First-principles data

Calculations on Cd7SSe2Te4 (space group Cm, #8) (-1.6% biaxial strain in the (001) plane) with GGA-PBE yield a lattice parameter a of 31.87 Å, a cell length b of 4.456 Å, a length of lattice vector c of 6.507 Å, a ρ_calc of 5.453 g/cm3, an average nearest-neighbour interatomic distance of 2.697 Å and a shortest bond length from S to its first coordination sphere of 2.574 Å. Calculations on BiRuFe2O6 (space group R3) (at 5 GPa) with GGA-PBEsol (remark: not the ground state) yield a lattice parameter a of 5.207 Å, a length of lattice vector c of 13.54 Å, a ρ_calc of 8.113 g/cm3 and an average nearest-neighbour interatomic distance of 1.969 Å. With rev-vdW-DF2, we obtain for VMo3S7Se (space group P3m1, #156) a lattice parameter a of 3.183 Å, a length of lattice vector c of 24.57 Å, a ρ_calc of 4.946 g/cm3, an average nearest-neighbour interatomic distance of 2.407 Å, a shortest bond length from Se to its first coordination sphere of 2.526 Å and a longest Se–neighbour distance in the first coordination sphere of 2.526 Å. With GGA-PBEsol, we obtain for GaCo3Mn3Ge (space group P4mm, #99) a lattice parameter a of 3.811 Å, a length of lattice vector c of 6.284 Å, a ρ_calc of 8.805 g/cm3, an average nearest-neighbour interatomic distance of 2.432 Å, a shortest bond length from Co to its first coordination sphere of 2.416 Å and a longest Co–neighbour distance in the first coordination sphere of 2.697 Å. Calculations on Al4N3F3 (space group C2, #5) with GGA-PBEsol yield a lattice parameter a of 9.382 Å, a cell length b of 4.597 Å, a length of lattice vector c of 5.210 Å, a ρ_calc of 3.539 g/cm3, an average nearest-neighbour interatomic distance of 1.873 Å and an interaxial angle β in the conventional cell of 120.2 deg. With r²SCAN, we obtain for Sn2Cu2Th (space group P4/nmm, #129) (-1% biaxial strain in the (001) plane) a lattice parameter a of 4.396 Å, a length of lattice vector c of 10.66 Å, a ρ_calc of 9.614 g/cm3, an average nearest-neighbour interatomic distance of 2.711 Å, a shortest bond length from Th to its first coordination sphere of 3.332 Å and a longest Th–neighbour distance in the first coordination sphere of 3.529 Å. Calculations on Ni2Pd2SiGe3 (space group Pm, #6) (-1% biaxial strain in the (001) plane) with GGA-PBE yield a lattice parameter a of 5.585 Å, a cell length b of 3.437 Å, a length of lattice vector c of 6.118 Å, a ρ_calc of 8.148 g/cm3, an average nearest-neighbour interatomic distance of 2.390 Å and a shortest bond length from Ni to its first coordination sphere of 2.279 Å. Calculations on Sn2Cs2Cl3Br3 (space group P-4m2, #115) with GGA-PBE yield a lattice parameter a of 5.758 Å, a length of lattice vector c of 11.51 Å, a ρ_calc of 3.695 g/cm3 and an average nearest-neighbour interatomic distance of 3.091 Å. When CaO (face-centred cubic, Fm-3m) at ambient pressure is measured, a = 4.797 Å. When CaO (lime, cubic, Fm-3m) at ambient pressure is measured, the density is 3.4 g/cm³. With GGA-PBE, we obtain for rock-salt CaO (space group Fm-3m) (at 0.5 GPa) a lattice parameter a of 4.823 Å, a ρ_calc of 3.320 g/cm3, an average nearest-neighbour interatomic distance of 2.412 Å and an average distance from the O site to its 6 nearest neighbors of 2.412 Å. With r²SCAN, we obtain for NbTiSr2O6 (space group P4/mmm, #123) a lattice parameter a of 5.620 Å, a length of lattice vector c of 3.989 Å, a ρ_calc of 5.429 g/cm3, an average nearest-neighbour interatomic distance of 2.150 Å, a shortest bond length from Ti to its first coordination sphere of 1.980 Å and a longest Ti–neighbour distance in the first coordination sphere of 1.995 Å. In experiments on PtS2 (P-3m1), a = 3.55, c = 5.03 Å (CdI2 type (C6)) and the density is 7.85 g/cm³ (300 K). Calculations on PtS2 (platinum disulphide) (space group P-3m1, #164) with PBE+D3(BJ) yield a lattice parameter a of 3.579 Å, a length of lattice vector c of 4.665 Å, a ρ_calc of 8.316 g/cm3 and an average nearest-neighbour interatomic distance of 2.392 Å. Calculations on ordered Hf0.5Zr0.5N (space group P4/mmm, #123) with DFT-LDA yield a lattice parameter a of 3.179 Å, a length of lattice vector c of 4.501 Å, a ρ_calc of 10.87 g/cm3 and an average nearest-neighbour interatomic distance of 2.248 Å. Calculations on GaBNAs (space group R3m, #160) with GGA-PBEsol yield a lattice parameter a of 3.288 Å, a length of lattice vector c of 16.30 Å, a ρ_calc of 5.533 g/cm3 and an average nearest-neighbour interatomic distance of 1.793 Å. When unstrained IrCdSr3O6 (R-3c) is measured, a = 9.657 Å (powder). Calculations on IrCdSr3O6 (space group R-3c, #167) (-0.8% biaxial strain in the (0001) plane) with DFT-LDA yield a lattice parameter a of 9.334 Å, a length of lattice vector c of 11.64 Å, a ρ_calc of 7.526 g/cm3, an average nearest-neighbour interatomic distance of 2.156 Å, a shortest bond length from O to its first coordination sphere of 1.999 Å and a longest O–neighbour distance in the first coordination sphere of 1.999 Å. Calculations on AlIn3Sc2N6 (space group Pmm2, #25) (at 2 GPa) with GGA-PBEsol yield a lattice parameter a of 3.163 Å, a cell length b of 4.527 Å, a length of lattice vector c of 9.522 Å, a ρ_calc of 6.643 g/cm3, an average nearest-neighbour interatomic distance of 2.193 Å and a shortest bond length from Sc to its first coordination sphere of 2.148 Å. Calculations on NiFeVSi (space group I-4m2, #119) with GGA-PBE yield a lattice parameter a of 4.082 Å, a length of lattice vector c of 5.519 Å, a ρ_calc of 6.990 g/cm3, an average nearest-neighbour interatomic distance of 2.464 Å, a shortest bond length from V to its first coordination sphere of 2.464 Å and a longest V–neighbour distance in the first coordination sphere of 2.886 Å. With PBE+D3(BJ), we obtain for ordered SnS0.5Se1.5 (space group P-3m1, #164) (+1.5% biaxial strain in the (0001) plane) a lattice parameter a of 3.855 Å, a length of lattice vector c of 23.41 Å, a ρ_calc of 5.582 g/cm3, an average nearest-neighbour interatomic distance of 2.703 Å, a shortest bond length from S to its first coordination sphere of 2.643 Å and a longest S–neighbour distance in the first coordination sphere of 2.643 Å. Calculations on ZrNbTa2Si4 (space group Pmmm) with GGA-PBEsol yield a lattice parameter a of 3.607 Å, a cell length b of 4.665 Å, a length of lattice vector c of 7.566 Å, a ρ_calc of 8.586 g/cm3, an average nearest-neighbour interatomic distance of 2.602 Å and a shortest bond length from Si to its first coordination sphere of 2.579 Å. Calculations on MoSeS (molybdenum sulfoselenide) (space group P-6m2, #187) with PBE+D3(BJ) yield a lattice parameter a of 3.211 Å, a length of lattice vector c of 24.82 Å, a ρ_calc of 6.202 g/cm3, an average nearest-neighbour interatomic distance of 2.454 Å, a shortest bond length from Se to its first coordination sphere of 2.516 Å and a longest Se–neighbour distance in the first coordination sphere of 2.523 Å. Calculations on ordered GeS0.125Se0.875 (space group Cm, #8) (+2.4% biaxial strain in the (001) plane) with rev-vdW-DF2 yield a lattice parameter a of 8.999 Å, a cell length b of 7.902 Å, a length of lattice vector c of 10.81 Å, a ρ_calc of 5.035 g/cm3, an average nearest-neighbour interatomic distance of 2.553 Å and a shortest bond length from S to its first coordination sphere of 2.443 Å. With PBE+D3(BJ), we obtain for Al4Se3S (space group P3m1) (+1.6% biaxial strain in the (0001) plane) a lattice parameter a of 3.743 Å, a length of lattice vector c of 15.98 Å, a ρ_calc of 3.229 g/cm3, an average nearest-neighbour interatomic distance of 2.434 Å, a shortest bond length from Se to its first coordination sphere of 2.456 Å and a longest Se–neighbour distance in the first coordination sphere of 2.456 Å. With r²SCAN, we obtain for SnLa2N2S2 (space group P-6m2, #187) (at 3 GPa) a lattice parameter a of 3.666 Å, a length of lattice vector c of 11.97 Å, a ρ_calc of 5.823 g/cm3, an average nearest-neighbour interatomic distance of 2.480 Å, a shortest bond length from Sn to its first coordination sphere of 2.116 Å and a longest Sn–neighbour distance in the first coordination sphere of 2.116 Å. Calculations on HfSi2N4 (space group Cc, #9) (-1.2% uniaxial strain along [100]) with GGA-PBE yield a lattice parameter a of 6.195 Å, a cell length b of 9.714 Å, a length of lattice vector c of 5.728 Å, a ρ_calc of 6.360 g/cm3, an average nearest-neighbour interatomic distance of 1.766 Å and a shortest bond length from Si to its first coordination sphere of 1.672 Å. In experiments on unstrained TaMn2 (MgZn2 type (C14), P63/mmc), a = 4.852, c = 7.911 Å. Calculations on TaMn2 (space group P63/mmc) (+0.8% biaxial strain in the (0001) plane) with GGA-PBEsol yield a lattice parameter a of 4.785 Å, a length of lattice vector c of 7.735 Å, a ρ_calc of 12.59 g/cm3, an average nearest-neighbour interatomic distance of 2.479 Å, a shortest bond length from Mn to its first coordination sphere of 2.316 Å and a longest Mn–neighbour distance in the first coordination sphere of 2.469 Å. When Ag2Te (P21/c) is measured, a = 8.162, b = 4.467, c = 8.973 Å (monoclinic beta phase, P21/c setting, on the paper's own axes) and the density is 8.4 g/cm³ (hessite, calculated from X-ray cell). Calculations on β-disilver telluride with GGA-PBEsol yield a lattice parameter a of 7.835 Å, a cell length b of 4.405 Å, a length of lattice vector c of 8.986 Å, a ρ_calc of 8.711 g/cm3, an average nearest-neighbour interatomic distance of 2.822 Å and an interaxial angle β in the conventional cell of 122.4 deg. As measured, unstrained NaNbO3 (R-3) has a = 5.343, c = 15.649 Å (time-of-flight powder neutron diffraction). As measured, unstrained NaNbO3 (lueshite, Pbcm) has a density of 4.44 g/cm³. With GGA-PBE, we obtain for ilmenite-type sodium metaniobate (-1% uniaxial strain along [11-20]) a lattice parameter a of 5.390 Å, a length of lattice vector c of 15.90 Å, a ρ_calc of 4.112 g/cm3, an average nearest-neighbour interatomic distance of 1.994 Å, a shortest bond length from O to its first coordination sphere of 1.894 Å and a longest O–neighbour distance in the first coordination sphere of 1.900 Å. Calculations on TaCr3CN3 (space group P3m1, #156) (-0.8% uniaxial strain along [0001]) with GGA-PBEsol yield a lattice parameter a of 2.767 Å, a length of lattice vector c of 10.47 Å, a ρ_calc of 9.348 g/cm3, an average nearest-neighbour interatomic distance of 2.036 Å, a shortest bond length from N to its first coordination sphere of 2.013 Å and a longest N–neighbour distance in the first coordination sphere of 2.181 Å. Calculations on ZrGe2SiO8 (space group Cmmm, #65) (+1.6% biaxial strain in the (001) plane) with GGA-PBEsol yield a lattice parameter a of 6.317 Å, a cell length b of 6.525 Å, a length of lattice vector c of 5.859 Å, a ρ_calc of 5.399 g/cm3, an average nearest-neighbour interatomic distance of 1.869 Å and a shortest bond length from Ge to its first coordination sphere of 1.914 Å. With PBE+D3(BJ), we obtain for ordered WSe1.25S0.75 (space group Cm, #8) (-2.4% biaxial strain in the (100) plane) a lattice parameter a of 25.96 Å, a cell length b of 3.154 Å, a length of lattice vector c of 5.453 Å, a ρ_calc of 9.309 g/cm3, an average nearest-neighbour interatomic distance of 2.445 Å and a shortest bond length from W to its first coordination sphere of 2.387 Å. Calculations on InBAs2 (space group P-4m2) with GGA-PBE yield a lattice parameter a of 3.784 Å, a length of lattice vector c of 5.831 Å, a ρ_calc of 5.479 g/cm3, an average nearest-neighbour interatomic distance of 2.302 Å, a shortest bond length from In to its first coordination sphere of 2.606 Å and a longest In–neighbour distance in the first coordination sphere of 2.606 Å. Experimentally, unstrained CoLi6Cl8 (Fm-3m) has a = 10.275 Å (powder, X-ray diffraction). Calculations on CoLi6Cl8 (space group Fm-3m, #225) (-0.8% biaxial strain in the (111) plane) with GGA-PBEsol yield a lattice parameter a of 10.10 Å, a ρ_calc of 2.477 g/cm3, an average nearest-neighbour interatomic distance of 2.469 Å, a shortest bond length from Li to its first coordination sphere of 2.521 Å, a longest Li–neighbour distance in the first coordination sphere of 2.533 Å and a strain perpendicular to the (111) plane of 0.453 %. Calculations on Bi2Pt2Eu (space group P4/nmm, #129) with PBE+U yield a lattice parameter a of 4.992 Å and a length of lattice vector c of 10.56 Å.